Computed values

Ba2TiSnO6 (P4/mmm), ε_biax = -1% in the (001) plane
functional: MACE-MPA-0 (machine-learned potential)
elastic strain energy: 2.530 meV per atom
mean biaxial stress (tension positive): -3.004 GPa

LiNbSO (Pm)
functional: HSE06 hybrid DFT
theoretical band gap: 0.00 eV

Mo6PbS8 (R-3)
functional: DFT (PBE)
V/N: 19.2 Å^3/atom
observed: volume 18.63 Å³/atom (diffraction)

MgTiGeO5 (Amm2)
functional: rigid-ion Morse (force field)
compression modulus: 171 GPa

Hg3SeTe2 (I-4m2)
functional: MACE-MPA-0 (machine-learned potential)
G_Hill: 13.97 GPa
Young's modulus (Voigt–Reuss–Hill average): 37.26 GPa
second-order elastic constant C11: 61.15 GPa
second-order elastic constant C12: 19.24 GPa
second-order elastic constant C13: 31.96 GPa
second-order elastic constant C33: 46.71 GPa

Ru3NiSi4 (R3)
functional: DFT (PBE)
heat of formation: -0.57 eV atom⁻¹

GaInO3 (R3c), ε_biax = -1.5% in the (0001) plane
functional: HSE06@PBE
theoretical band gap: 3.14 eV
observed: unstrained GaInO3 (β-Ga2O3 type, C2/m): band gap 3.3 eV (approximate)

InGaPAs (I212121)
functional: DFT (PBEsol)
longest center-to-vertex distance in the Ga coordination polyhedron: 2.475 Å

Sc2O3 (R3m)
functional: WC
theoretical minimum vertical band gap: 3.577 eV
observed: Sc2O3 (Ia-3): band gap 5.7 eV

Ba2CaTa3O9 (P4/mmm), in the Sr2CaTa3O9 lattice
functional: DFT (PBE)
remark: doubtful
mean density of states in a window of roughly ±0.4 eV centred on EF: 0.216 states/eV per atom

Hf3Nb2Te10 (P-3m1)
functional: DFT (PBE)
remark: doubtful: it includes the strain energy of another functional's geometry
heat of formation: -0.63 eV atom⁻¹

CeNi4Ge (Cmmm)
functional: rSCAN
remark: doubtful: it includes the strain energy of another functional's geometry
heat of formation: -0.46 eV atom⁻¹